First-principles data

Au2BrI (No. 38), using the Au2ClI cell parameters by PBE+D3(BJ) -> average nearest-neighbor distance ⟨dNN⟩ 2.600 Å, mean bond length between the Br site and its 2 nearest neighbours 2.565 Å
gray As (R-3m), +2.4% uniaxial strain along [1-100] by PBE+D3(BJ) -> cell parameter a 3.850 Å, c-axis length 10.01 Å, density 5.906 g/cm3, average nearest-neighbor distance ⟨dNN⟩ 2.533 Å, minimum first-shell coordination distance d_min of As 2.533 Å, longest As–neighbour distance in the first coordination sphere 2.579 Å [measured: unstrained As (R-3m): a = 3.76, c = 10.555 Å (powder, 298 K); unstrained As (grey, trigonal, R-3m): density = 5.73 g/cm³ (298 K)]